DFT results

When TiNF (I41md) is calculated with hybrid DFT (HSE06), the total magnetic moment per atom is 0.00 μB per atom.
We ran r2SCAN+rVV10 on monoclinic Sn(BH4)2 (C2, monoclinic) and found that its calculated energy band gap is 3.03 eV.
When UTe2I2 (C2/m) is calculated with r2SCAN+rVV10, the crystallographic density D_x is 6.41 g/cm3, the decomposition energy ΔE_d (compound minus competing phases) is 7 meV/atom and the cohesive energy of the solid is 3.66 eV/atom.
We ran DFT-PBE on cubic barium calcium tungstate (Fm-3m, cubic) and found that its total magnetic moment per atom is 0.00 μB per atom.
When monoclinic manganese tellurite (Cc, monoclinic) is calculated with r2SCAN+U, the max. atomic moment is 4.18 μB, the volume magnetization μ_0M is 0.00 T and the FM stabilisation energy against the most favourable competing order is -12 meV per magnetic atom.
When monoclinic CN2S2Br2 (P2_1/m, monoclinic) is calculated with r2SCAN+D4, the calculated energy band gap is 0.89 eV.
We ran DFT (r2SCAN) on orthorhombic La327 (Cmcm, orthorhombic) and found that its volume per atom is 12.6 Å^3/atom. In the lab, it shows a volume of 12.56 Å³/atom (diffraction).
We ran DFT (r2SCAN) on NaLuF4 (R-3m) and found that its ΔE_f is -3.89 eV/atom.